Calculations on the (11-20) facet of hafnium tantalum niobium nitride HfTa$_2$NbN$_4$ [P3m1] (6.0 Å thick layer) with r²SCAN yield a theoretical bandgap of 0.00 eV. Calculations on an ultrathin sheet of Ag$_2$BrI [P6$_3$mc] (1-layer-thick film) with PBE0@PBE yield a theoretical bandgap of 3.48 eV. With HSE03, we obtain for the (010) facet of gold aluminum sulfide AuAlS$_2$ [P2/c] (3.5 Å thick layer) a theoretical bandgap of 2.60 eV. Calculations on the (11-20) facet of barium vanadium fluoride BaV$_2$F$_6$ [P-31m] (8.3 Å thick layer) with PBEsol+DMFT (remark: not the ground state) yield a theoretical bandgap of 4.08 eV. With HSE, we obtain for AgTeF$_6$ [Fm-3m] a theoretical bandgap of 0.00 eV. With LDA, we obtain for the (100) surface of Sn2HgBi2 [P-1] (8.8 Å film) a theoretical bandgap of 0.00 eV. With HSEsol, we obtain for CaNiPN [P4/nmm] a theoretical bandgap of 0.00 eV. Calculations on Nb$_2$V$_2$S$_5$Te$_3$ [Pm] with HSE06+D3(BJ) yield a theoretical bandgap of 0.00 eV. Calculations on Nb$_3$SiN (110) [Cmcm] (12.5 Å thick layer) with GGA-PBEsol yield a theoretical bandgap of 0.00 eV. With r²SCAN+rVV10, we obtain for the potassium calcium tin sulfide K$_2$CaSn$_2$S$_4$ [C2/m] a theoretical bandgap of 1.32 eV. Calculations on a slab model of the (11-20) surface of KNaGe$_2$As$_2$ (with a thickness of about 8 Å) with HSE yield a theoretical bandgap of 0.96 eV. With vdW-DF-C09, we obtain for the (0001) surface of Nb3Se4 [P63/m] (6.9 Å film) a theoretical bandgap of 0.00 eV. In experiments on bulk Nb3Se4 (P63/m), the band gap is 0 eV (a metal, no gap). Calculations on Pb$_3$Sn$_2$S$_2$Se$_3$ [R3m] with HSE yield a theoretical bandgap of 0.34 eV. With HISS, we obtain for the (100) facet of titanium molybdenum vanadium oxide TiMoVO$_6$ [P4$_2$nm] (7.0 Å thick layer) a theoretical bandgap of 1.82 eV. With PBEsol+DMFT, we obtain for NiAsO4 [I41md] a theoretical bandgap of 0.00 eV. With BEEF-vdW, we obtain for a slab model of the (010) surface of Ag$_2$Cu$_2$TeO$_6$ (around 9 Å in thickness, indices relative to the ordered structure's axes, outermost Cu exchanged for Cr) a theoretical bandgap of 0.00 eV. Calculations on a (11-20) film of PdSe (about 11 Å thick, with Te for the outermost Se) with r²SCAN yield a theoretical bandgap of 0.00 eV. With LDA, we obtain for a slab model of the (001) surface of intermetallic YIr$_4$Ga$_6$ (around 9 Å in thickness, indices relative to the ordered structure's axes, outermost Ga exchanged for Cd) a theoretical bandgap of 0.00 eV. With TASK, we obtain for the (10-10) facet of gallium bismuth telluride GaBiTe$_2$ [R-3m] (5.1 Å thick layer) a theoretical bandgap of 0.29 eV. With HSE, we obtain for Ca$_2$Sc$_2$Sb$_2$P (100) [I4/mmm] (7.2 Å thick layer) a theoretical bandgap of 0.00 eV. Calculations on Mg$_4$ZnS$_4$Te [Cm] with HLE17 yield a theoretical bandgap of 2.40 eV. Calculations on the (001) facet of potassium magnesium hydride K$_2$MgH$_4$ [I4/mmm] (6.7 Å thick layer) with HSEsol yield a theoretical bandgap of 3.51 eV. With HSE, we obtain for intermetallic Ti$_2$MoCu [Fm-3m] a theoretical bandgap of 0.00 eV. Calculations on wolframite-type GaNbO$_4$ (010) (16.7 Å thick layer) with HSE yield a theoretical bandgap of 4.51 eV. With HSE, we obtain for Ti$_4$N$_4$SO [Cm] a theoretical bandgap of 2.77 eV. Calculations on BeGeN$_2$ (010) [Pna2$_1$] (14.8 Å thick layer) with LDA yield a theoretical bandgap of 2.67 eV. Experiment gives bulk BeGeN2 (Pmc21) a band gap of 4.9 eV (powder, diffuse reflectance). With EV93, we obtain for a slab model of the (100) surface of intermetallic CaRuSn (around 9 Å in thickness, indices relative to the ordered structure's axes, outermost Ca exchanged for Y) a theoretical bandgap of 0.00 eV. Calculations on MgCdS2 [Pmc21] with HISS+SOC yield a theoretical bandgap of 3.73 eV. Calculations on CaBe2Ge2-type LaIr$_2$Si$_2$ with SOGGA yield a theoretical bandgap of 0.00 eV. When it is measured, the band gap is 0 eV (a metal, no gap). With HSE06@PBE, we obtain for CsCdBr$_2$Cl [P4/mmm] a theoretical bandgap of 2.01 eV. Calculations on the (010) surface of Ga3Al2N2P3 [Cm] (7.1 Å film) with HISS yield a theoretical bandgap of 2.81 eV. With GGA-PBEsol, we obtain for the (010) surface of Ag2Al [P21/m] (10.4 Å film) a theoretical bandgap of 0.00 eV.